Calculations on ordered Cd0.2Hg0.8Se0.6S0.2Te0.2 in #20 with PET-OMat-S (machine-learned potential) yield an arithmetic mean of the Voigt and Reuss shear moduli of 13.50 GPa, a Young's modulus (Voigt–Reuss–Hill average) of 36.47 GPa, a largest normal-mode wavenumber at the simulation cell's Brillouin-zone center of 225.7 cm⁻¹, a mixing enthalpy with respect to I-4m2 CdHg4Se4Te and I-4m2 CdHg4S4Te of 5.491 meV/atom, a ν (Hill average) of 0.351 and a longitudinal wave velocity of the polycrystalline aggregate of 2.890 km/s.
Calculations on K2TlBr3 in Immm with GGA-PBEsol yield an arithmetic mean of the Voigt and Reuss shear moduli of 7.77 GPa, a Young's modulus (Voigt–Reuss–Hill average) of 20.26 GPa, a ν (Hill average) of 0.304, a longitudinal wave velocity of the polycrystalline aggregate of 2.594 km/s and a vt (polycrystal) of 1.376 km/s.
Calculations on AlGaTeSe4 in #82 with PBEsol+D3(BJ) yield an arithmetic mean of the Voigt and Reuss shear moduli of 27.78 GPa, a Young's modulus (Voigt–Reuss–Hill average) of 66.33 GPa, a largest normal-mode wavenumber at the simulation cell's Brillouin-zone center of 384.4 cm⁻¹, a mixing enthalpy with respect to I4/m Al2TeSe4 and I4/m Ga2TeSe4 of 1.134 meV/atom, a ν (Hill average) of 0.194 and a longitudinal wave velocity of the polycrystalline aggregate of 3.687 km/s.
Experiment gives GdScO3 (Pnma) a longitudinal speed of sound of 6.567 km/s and a transverse speed of sound of 3.55 km/s (averaged as for a polycrystal, from the elastic constants). Calculations on gadolinium scandium oxide in #11 with r²SCAN yield an arithmetic mean of the Voigt and Reuss shear moduli of 51.75 GPa, a Young's modulus (Voigt–Reuss–Hill average) of 129.5 GPa, a maximum site-projected spin moment of 6.916 μ_B, a ν (Hill average) of 0.251, a longitudinal wave velocity of the polycrystalline aggregate of 5.126 km/s and a vt (polycrystal) of 2.956 km/s.
Calculations on Y5Zn in P4/mmm with PET-OMAD-S (machine-learned potential) yield an arithmetic mean of the Voigt and Reuss shear moduli of 25.50 GPa, a Young's modulus (Voigt–Reuss–Hill average) of 63.47 GPa, a C11 of 73.48 GPa, a C12 of 19.03 GPa, a C13 of 32.04 GPa and a C33 of 59.21 GPa.
Calculations on murdochite-type Mg6MnO8 with PET-OMat-S (machine-learned potential) yield an arithmetic mean of the Voigt and Reuss shear moduli of 98.72 GPa, a Young's modulus (Voigt–Reuss–Hill average) of 238.3 GPa, a C11 of 244.3 GPa, a C12 of 81.04 GPa, a C44 of 112.1 GPa and a ν (Hill average) of 0.207.
Calculations on CsCrVCl6 in #149 with GGA-PBEsol yield an arithmetic mean of the Voigt and Reuss shear moduli of 9.34 GPa, a Young's modulus (Voigt–Reuss–Hill average) of 24.49 GPa, a C11 of 44.39 GPa, a C12 of 18.34 GPa, a C13 of 12.09 GPa and a C33 of 27.85 GPa.
With MACE-MPA-0 (machine-learned potential), we obtain for Hf2Ru6C in #225 an arithmetic mean of the Voigt and Reuss shear moduli of 90.10 GPa, a Young's modulus (Voigt–Reuss–Hill average) of 240.7 GPa, a C11 of 318.7 GPa, a C12 of 207.7 GPa, a C44 of 124.7 GPa and a ν (Hill average) of 0.336.
With PET-OMat-S (machine-learned potential), we obtain for YZrPSe in R3m an arithmetic mean of the Voigt and Reuss shear moduli of 54.01 GPa, a Young's modulus (Voigt–Reuss–Hill average) of 135.8 GPa, a C11 of 149.1 GPa, a C12 of 54.44 GPa, a C13 of 66.02 GPa and a C33 of 170.1 GPa.
With MACE-MPA-0 (machine-learned potential), we obtain for YZnAl in #189 an arithmetic mean of the Voigt and Reuss shear moduli of 42.43 GPa, a Young's modulus (Voigt–Reuss–Hill average) of 106.4 GPa, a C11 of 115.5 GPa, a C12 of 41.71 GPa, a C13 of 54.77 GPa and a C33 of 116.8 GPa.
With SevenNet-l3i5 (machine-learned potential), we obtain for Y2Ni2Cu3 in C2/m an arithmetic mean of the Voigt and Reuss shear moduli of 25.18 GPa, a Young's modulus (Voigt–Reuss–Hill average) of 68.73 GPa, a ν (Hill average) of 0.365, a longitudinal wave velocity of the polycrystalline aggregate of 4.100 km/s, a vt (polycrystal) of 1.891 km/s and an elastic-constant Debye temperature TD of 249.8 K.
Calculations on LiAgScAlSe4 in I-4 with vdW-DF-cx yield an arithmetic mean of the Voigt and Reuss shear moduli of 8.93 GPa, a Young's modulus (Voigt–Reuss–Hill average) of 25.03 GPa, a C11 of 50.44 GPa, a C12 of 40.70 GPa, a C13 of 37.54 GPa and a C33 of 47.21 GPa.
Calculations on MgYPd in Pnma with PET-MAD-S 1.6 (machine-learned potential) yield an arithmetic mean of the Voigt and Reuss shear moduli of 21.37 GPa, a Young's modulus (Voigt–Reuss–Hill average) of 57.69 GPa, a ν (Hill average) of 0.350, a longitudinal wave velocity of the polycrystalline aggregate of 4.072 km/s, a vt (polycrystal) of 1.957 km/s and an elastic-constant Debye temperature TD of 234.5 K.
With GGA-PBEsol, we obtain for CaZrAsPO8 in #8 an arithmetic mean of the Voigt and Reuss shear moduli of 36.33 GPa, a Young's modulus (Voigt–Reuss–Hill average) of 90.77 GPa, a largest normal-mode wavenumber at the simulation cell's Brillouin-zone center of 1136 cm⁻¹, a mixing enthalpy with respect to C2/m CaZrP2O8 and C2/m CaZrAs2O8 of 4.633 meV/atom, a ν (Hill average) of 0.249 and a longitudinal wave velocity of the polycrystalline aggregate of 5.426 km/s.
With PET-OMat-S (machine-learned potential), we obtain for ZrTiNbN3 in #107 an arithmetic mean of the Voigt and Reuss shear moduli of 111.8 GPa, a Young's modulus (Voigt–Reuss–Hill average) of 291.1 GPa, a C11 of 436.1 GPa, a C12 of 223.1 GPa, a C13 of 124.1 GPa and a C33 of 412.6 GPa.
With PET-OMat-S (machine-learned potential), we obtain for ordered Rb1.5K0.5ZnSn in #6 an arithmetic mean of the Voigt and Reuss shear moduli of 6.02 GPa, a Young's modulus (Voigt–Reuss–Hill average) of 15.41 GPa, a largest normal-mode wavenumber at the simulation cell's Brillouin-zone center of 215.7 cm⁻¹, a ν (Hill average) of 0.280, a longitudinal wave velocity of the polycrystalline aggregate of 2.389 km/s and a vt (polycrystal) of 1.321 km/s.
Calculations on Hf5RuZn4 in #123 with PET-OMat-S (machine-learned potential) yield an arithmetic mean of the Voigt and Reuss shear moduli of 46.59 GPa, a Young's modulus (Voigt–Reuss–Hill average) of 124.3 GPa, a C11 of 165.7 GPa, a C12 of 101.9 GPa, a C13 of 109.6 GPa and a C33 of 147.4 GPa.
Calculations on VWGe4 in #12 with PET-MAD-S 1.6 (machine-learned potential) yield an arithmetic mean of the Voigt and Reuss shear moduli of 132.3 GPa, a Young's modulus (Voigt–Reuss–Hill average) of 309.7 GPa, a ν (Hill average) of 0.170, a longitudinal wave velocity of the polycrystalline aggregate of 5.802 km/s, a vt (polycrystal) of 3.658 km/s and an elastic-constant Debye temperature TD of 489.3 K.
Calculations on Ti2CO in #123 with MACE-MPA-0 (machine-learned potential) yield an arithmetic mean of the Voigt and Reuss shear moduli of 167.8 GPa, a Young's modulus (Voigt–Reuss–Hill average) of 418.2 GPa, a mixing enthalpy with respect to Fm-3m TiC and Fm-3m TiO of -141.1 meV/atom, a ν (Hill average) of 0.246, a longitudinal wave velocity of the polycrystalline aggregate of 9.816 km/s and a vt (polycrystal) of 5.694 km/s.
Calculations on Ta8Pb in I4/mmm with SevenNet-0 (machine-learned potential) yield an arithmetic mean of the Voigt and Reuss shear moduli of 23.20 GPa, a Young's modulus (Voigt–Reuss–Hill average) of 66.43 GPa, a C11 of 180.1 GPa, a C12 of 157.4 GPa, a C13 of 149.4 GPa and a C33 of 188.2 GPa.
With PET-OMat-S+D3(BJ) (machine-learned potential), we obtain for ordered In0.25Ga0.75Se0.75S0.25 in #6 an arithmetic mean of the Voigt and Reuss shear moduli of 17.79 GPa, a Young's modulus (Voigt–Reuss–Hill average) of 44.81 GPa and a ν (Hill average) of 0.259.
Calculations on SrGa2O4 in Fd-3m with MACE-MPA-0 (machine-learned potential) yield an arithmetic mean of the Voigt and Reuss shear moduli of 28.90 GPa, a Young's modulus (Voigt–Reuss–Hill average) of 80.38 GPa, a C11 of 133.1 GPa, a C12 of 117.2 GPa, a C44 of 63.09 GPa and a largest normal-mode wavenumber at the simulation cell's Brillouin-zone center of 654.8 cm⁻¹.
Calculations on PdGeBi in #12 with MACE-MPA-0 (machine-learned potential) yield an arithmetic mean of the Voigt and Reuss shear moduli of 15.33 GPa, a Young's modulus (Voigt–Reuss–Hill average) of 42.60 GPa, a ν (Hill average) of 0.390, a longitudinal wave velocity of the polycrystalline aggregate of 3.014 km/s, a vt (polycrystal) of 1.281 km/s and an elastic-constant Debye temperature TD of 151.6 K.
With MACE-MPA-0 (machine-learned potential), we obtain for NaMg2AlSe3S in Cm an arithmetic mean of the Voigt and Reuss shear moduli of 12.51 GPa, a Young's modulus (Voigt–Reuss–Hill average) of 33.92 GPa, a largest normal-mode wavenumber at the simulation cell's Brillouin-zone center of 389.6 cm⁻¹, a mixing enthalpy with respect to I-42m NaMg2AlS4 and I-42m NaMg2AlSe4 of 5.649 meV/atom, a ν (Hill average) of 0.355 and a longitudinal wave velocity of the polycrystalline aggregate of 4.367 km/s.
Calculations on Al3PAs2 in C2/m with SevenNet-l3i5 (machine-learned potential) yield an arithmetic mean of the Voigt and Reuss shear moduli of 34.25 GPa, a Young's modulus (Voigt–Reuss–Hill average) of 90.67 GPa, a ν (Hill average) of 0.324, a longitudinal wave velocity of the polycrystalline aggregate of 5.663 km/s, a vt (polycrystal) of 2.891 km/s and an elastic-constant Debye temperature TD of 370.2 K.
Calculations on Ba3ZnHgP4 in #8 with PET-OMAD-S (machine-learned potential) yield an arithmetic mean of the Voigt and Reuss shear moduli of 27.48 GPa, a Young's modulus (Voigt–Reuss–Hill average) of 68.66 GPa, a largest normal-mode wavenumber at the simulation cell's Brillouin-zone center of 404.5 cm⁻¹, a mixing enthalpy with respect to C2/m Ba3Zn2P4 and C2/m Ba3Hg2P4 of 9.595 meV/atom, a ν (Hill average) of 0.250 and a longitudinal wave velocity of the polycrystalline aggregate of 3.794 km/s.
With MACE-MPA-0 (machine-learned potential), we obtain for Mg3AgCu2 in P4/mmm an arithmetic mean of the Voigt and Reuss shear moduli of 28.95 GPa, a Young's modulus (Voigt–Reuss–Hill average) of 75.27 GPa, a C11 of 85.86 GPa, a C12 of 50.38 GPa, a C13 of 55.18 GPa and a C33 of 72.97 GPa.
With PET-OMAD-S+D3(BJ) (machine-learned potential), we obtain for ordered RhAl0.625Ga0.375 in #1 an arithmetic mean of the Voigt and Reuss shear moduli of 67.96 GPa, a Young's modulus (Voigt–Reuss–Hill average) of 183.0 GPa, a largest normal-mode wavenumber at the simulation cell's Brillouin-zone center of 376.5 cm⁻¹, a mixing enthalpy with respect to P213 RhAl and P213 RhGa of 0.055 meV/atom, a ν (Hill average) of 0.346 and a longitudinal wave velocity of the polycrystalline aggregate of 5.615 km/s.
With PET-OMAD-S (machine-learned potential), we obtain for ordered IrSbSe0.25S0.75 in #146 an arithmetic mean of the Voigt and Reuss shear moduli of 85.91 GPa, a Young's modulus (Voigt–Reuss–Hill average) of 215.0 GPa, a largest normal-mode wavenumber at the simulation cell's Brillouin-zone center of 348.1 cm⁻¹, a mixing enthalpy with respect to P213 IrSbSe and P213 IrSbS of 7.907 meV/atom, a ν (Hill average) of 0.252 and a longitudinal wave velocity of the polycrystalline aggregate of 4.932 km/s.
With SevenNet-0+D3(BJ) (machine-learned potential), we obtain for CdHg5O6 in #2 an arithmetic mean of the Voigt and Reuss shear moduli of 15.52 GPa, a Young's modulus (Voigt–Reuss–Hill average) of 41.94 GPa, a largest normal-mode wavenumber at the simulation cell's Brillouin-zone center of 584.7 cm⁻¹, a mixing enthalpy with respect to C2/c HgO and C2/c CdO of 6.263 meV/atom and a ν (Hill average) of 0.351.
With PET-OMAD-S (machine-learned potential), we obtain for ordered Pb4SnSe3Te1.5S0.5 in #6 an arithmetic mean of the Voigt and Reuss shear moduli of 22.26 GPa, a Young's modulus (Voigt–Reuss–Hill average) of 57.62 GPa, a largest normal-mode wavenumber at the simulation cell's Brillouin-zone center of 170.8 cm⁻¹, a mixing enthalpy with respect to R3m Pb4SnSe3Te2 and R3m Pb4SnSe3S2 of 5.745 meV/atom, a ν (Hill average) of 0.294 and a longitudinal wave velocity of the polycrystalline aggregate of 3.104 km/s.
With PET-OMat-S (machine-learned potential), we obtain for TiNb2Si5Ge in #5 an arithmetic mean of the Voigt and Reuss shear moduli of 112.5 GPa, a Young's modulus (Voigt–Reuss–Hill average) of 272.7 GPa, a largest normal-mode wavenumber at the simulation cell's Brillouin-zone center of 376.4 cm⁻¹, a mixing enthalpy with respect to C222 TiNb2Ge6 and C222 TiNb2Si6 of 8.158 meV/atom, a ν (Hill average) of 0.212 and a longitudinal wave velocity of the polycrystalline aggregate of 7.458 km/s.